First-principles data

Compound, Symmetry, Case, Functional, Result, experiment
H4 Li3 Na1, "Pm-3m, cubic", -, DFT (PBEsol), Voigt–Reuss–Hill shear modulus 33.66 GPa; Young's modulus E in the Hill approximation 75.12 GPa; highest Γ-point phonon frequency of the simulation cell 1143 cm⁻¹; energy relative to the composition-weighted average of LiH and NaH in their Fm-3m forms 57.83 meV atom⁻¹; Poisson's ratio (Hill) 0.116; polycrystalline longitudinal elastic wave velocity v_l 8.647 km s⁻¹, -
B3 In1 P4, "P-43m, cubic", -, DFT (PBEsol), "Voigt–Reuss–Hill shear modulus 79.81 GPa; Young's modulus E in the Hill approximation 197.5 GPa; highest Γ-point phonon frequency of the simulation cell 653.7 cm⁻¹; energy relative to the composition-weighted average of InP and BP in their F-43m forms 414.5 meV atom⁻¹; Poisson's ratio (Hill) 0.237; theoretical Vickers hardness (H_v, empirical model) 12.05 GPa", -
bcc niobium metal, -, -, DFT (PBE), Voigt–Reuss–Hill shear modulus 30.86 GPa; Young's modulus E in the Hill approximation 87.34 GPa; elastic constant C11 251.2 GPa; elastic constant C12 131.3 GPa; elastic constant C44 19.12 GPa; Poisson's ratio (Hill) 0.415, "shear modulus = 37.5 GPa (bcc), Young's modulus = 104.9 GPa (bcc), C11 = 246 GPa (cubic, single crystal, 298 K), C12 = 134 GPa (single crystal, 298 K, adiabatic), C44 = 28.7 GPa (single crystal, 300 K), Poisson's ratio = 0.397 (bcc, 298 K)"
B2NP, P-4m2, +0.5% uniaxial strain along [001], DFT (PBEsol), Voigt–Reuss–Hill shear modulus 213.6 GPa; Young's modulus E in the Hill approximation 488.7 GPa; elastic constant C11 514.4 GPa; elastic constant C12 38.45 GPa; elastic constant C13 113.5 GPa, -
C1 N2 Nb1 Ta2, "P3m1, trigonal", -, SevenNet-0 (machine-learned potential), Voigt–Reuss–Hill shear modulus 130.3 GPa; Young's modulus E in the Hill approximation 338.8 GPa; elastic constant C11 435.9 GPa; elastic constant C12 167.3 GPa; elastic constant C13 174.7 GPa; elastic constant C33 693.3 GPa, -
hexagonal gallium(III) nitride, -, -, DFT (PBEsol), Voigt–Reuss–Hill shear modulus 106.9 GPa; Young's modulus E in the Hill approximation 270.1 GPa; elastic constant C11 345.1 GPa; elastic constant C12 129.7 GPa; elastic constant C13 94.08 GPa, "shear modulus = 121 GPa (hexagonal, Voigt average of measured single-crystal stiffnesses), Young's modulus = 295 GPa (nanoindentation), C11 = 390 GPa (wurtzite), C12 = 145 GPa (wurtzite), C13 = 106 GPa (wurtzite, single crystal, bulk)"
Mo2 Pt1 Ta1, "P4_2/mmc, tetragonal", -, PET-MAD-S 1.6 (machine-learned potential), Voigt–Reuss–Hill shear modulus 77.35 GPa; Young's modulus E in the Hill approximation 207.2 GPa; elastic constant C11 407.2 GPa; elastic constant C12 120.7 GPa; elastic constant C13 134.0 GPa; elastic constant C33 345.0 GPa, -
K1 O2 Sc1, "R-3m, rhombohedral", -, PET-OMAD-S (machine-learned potential), Voigt–Reuss–Hill shear modulus 63.94 GPa; Young's modulus E in the Hill approximation 158.7 GPa; elastic constant C11 220.8 GPa; elastic constant C12 62.23 GPa; elastic constant C13 40.32 GPa; elastic constant C33 194.7 GPa, -
Hf1 N2 Zr1, "P4/mmm, tetragonal", -, MACE-MPA-0 (machine-learned potential), Voigt–Reuss–Hill shear modulus 124.4 GPa; Young's modulus E in the Hill approximation 322.9 GPa; elastic constant C11 418.9 GPa; elastic constant C12 224.9 GPa; elastic constant C13 151.0 GPa; elastic constant C33 507.8 GPa, -
N3 Ti1 V1 Zr1, "I4mm, tetragonal", -, PET-OMAD-S (machine-learned potential), Voigt–Reuss–Hill shear modulus 136.0 GPa; Young's modulus E in the Hill approximation 346.1 GPa; elastic constant C11 464.9 GPa; elastic constant C12 217.1 GPa; elastic constant C13 109.9 GPa; elastic constant C33 484.6 GPa, -
Br1 Li1 O3, "R3m, rhombohedral", -, SevenNet-0 (machine-learned potential), Voigt–Reuss–Hill shear modulus 5.40 GPa; Young's modulus E in the Hill approximation 14.66 GPa; elastic constant C11 51.09 GPa; elastic constant C12 28.00 GPa; elastic constant C13 0.11 GPa; elastic constant C33 22.60 GPa, -
As1 Nb2 P1, "P-6m2, hexagonal", -, PET-MAD-S 1.6 (machine-learned potential), Voigt–Reuss–Hill shear modulus 109.7 GPa; Young's modulus E in the Hill approximation 268.7 GPa; elastic constant C11 249.5 GPa; elastic constant C12 92.29 GPa; elastic constant C13 114.4 GPa; elastic constant C33 352.3 GPa, -
Al1 C1 Nb1 Ti1, "P-6m2, hexagonal", -, SevenNet-l3i5 (machine-learned potential), Voigt–Reuss–Hill shear modulus 68.81 GPa; Young's modulus E in the Hill approximation 179.2 GPa; elastic constant C11 244.2 GPa; elastic constant C12 111.2 GPa; elastic constant C13 102.4 GPa; elastic constant C33 238.3 GPa, -
ScAl2GaN4, R-3m, -, DFT (PBEsol), Voigt–Reuss–Hill shear modulus 168.6 GPa; Young's modulus E in the Hill approximation 409.3 GPa; elastic constant C11 500.6 GPa; elastic constant C12 126.8 GPa; elastic constant C13 86.04 GPa, -
chalcopyrite copper indium telluride, -, -, DFT (PBEsol), Voigt–Reuss–Hill shear modulus 20.72 GPa; Young's modulus E in the Hill approximation 54.75 GPa; elastic constant C11 68.12 GPa; elastic constant C12 42.52 GPa; elastic constant C13 42.26 GPa; elastic constant C33 68.21 GPa, "Young's modulus = 64 GPa (chalcopyrite, ultrasound)"
zinc-blende mercuric selenide, "F-43m, cubic", -, DFT (PBEsol), Voigt–Reuss–Hill shear modulus 14.20 GPa; Young's modulus E in the Hill approximation 39.01 GPa; elastic constant C11 61.34 GPa; elastic constant C12 46.65 GPa; elastic constant C44 22.02 GPa; highest Γ-point phonon frequency of the simulation cell 166.2 cm⁻¹, "shear modulus = 14.8 GPa (isotropic average of measured elastic constants), C11 = 61 GPa (cubic), C12 = 51.05 GPa (0 K, 10 MHz ultrasonic pulse-echo), C44 = 22 GPa (at 300 K, by pulse-echo sound-velocity measurements)"